First-principles data

hexagonal Mg2Sc intermetallic in P6_3/mmc was studied in DFT (r2SCAN), where its unit-cell parameter a equals 3.244 Å and its unit cell dimension c equals 15.59 Å. HfTi3N4 in R-3m was studied in DFT (PBE), where its unit-cell parameter a equals 3.069 Å and its unit cell dimension c equals 29.86 Å. Within DFT (PBE), cubic ordered PbSe0.25S0.75 in Pm-3m is found to have a unit-cell parameter a of 6.068 Å. Al(Ge) (site 2 of 3) in trigonal Ge3Si2C in P3m1 (16.7% Al doping) was studied in DFT (PBEsol), where its unit-cell parameter a equals 3.657 Å, its unit cell dimension c equals 9.403 Å, its mean dopant–neighbour distance over the 4 closest atoms equals 2.433 Å and its lattice volume change on a per-atom basis equals -0.398 %. TiSi2C3 in I-4m2 was studied in DFT (PBE), where its unit-cell parameter a equals 3.165 Å and its unit cell dimension c equals 13.67 Å. Within DFT (PBE), Zn substituting for Al in AgAlSSe in R3m (under +3% of biaxial strain in the (0001) plane (on the ordered crystal's own axes), 7.69% Zn) is found to have a unit-cell parameter a of 4.208 Å, a unit cell dimension c of 19.61 Å, an average distance from the dopant atom to the nearest neighboring atom of 2.243 Å and a lattice volume change on a per-atom basis of 0.139 %. Experimentally, Cr2Te3 (P-31c) has a density of 7 g/cm³. rhombohedral chromium telluride Cr2Te3 in R-3 was studied in DFT (PBEsol), where its unit-cell parameter a equals 6.768 Å, its unit cell dimension c equals 17.92 Å, its calculated density equals 6.823 g/cm^3, its average nearest-neighbor distance equals 2.683 Å and its closest atom–atom distance equals 2.679 Å. Within DFT (PBEsol), orthorhombic sodium manganese hydride NaMnH4 in Cmmm is found to have a unit-cell parameter a of 6.451 Å, a cell parameter along the b axis of 6.718 Å, a unit cell dimension c of 2.713 Å, a calculated density of 2.315 g/cm^3, an average nearest-neighbor distance of 1.735 Å and a closest atom–atom distance of 1.618 Å. tetragonal strontium hafnium titanium oxide Sr2HfTiO6 in I4/m was studied in DFT (PBE), where its unit-cell parameter a equals 5.660 Å, its unit cell dimension c equals 8.116 Å, its calculated density equals 6.355 g/cm^3, its average nearest-neighbor distance equals 2.118 Å and its closest atom–atom distance equals 1.978 Å. Sb(Pb) (site 2 of 2) in shandite (Pb2Ni3S2) (1-in-8 doping, with -1.5% equibiaxial strain parallel to (0001)) was studied in DFT (PBEsol), where its unit-cell parameter a equals 5.467 Å, its unit cell dimension c equals 13.56 Å, its mean dopant–neighbour distance over the 6 closest atoms equals 2.625 Å and its lattice volume change on a per-atom basis equals -1.014 %. Within DFT (PBEsol), cubic cobalt nickel silicide Co3NiSi8 in Pm-3m is found to have a unit-cell parameter a of 5.336 Å, a calculated density of 5.031 g/cm^3, an average nearest-neighbor distance of 2.306 Å and an average distance d_avg from Ni to the 8 nearest atoms of 2.329 Å. In experiments on VNi2 (Immm), a = 2.559, b = 3.549, c = 7.641 Å (diffraction, on the paper's own axes). Pt2Mo-type VNi2 in Immm (under -0.5% of biaxial strain in the (100) plane) was studied in DFT (PBEsol), where its unit-cell parameter a equals 2.507 Å, its cell parameter along the b axis equals 3.503 Å and its unit cell dimension c equals 7.466 Å.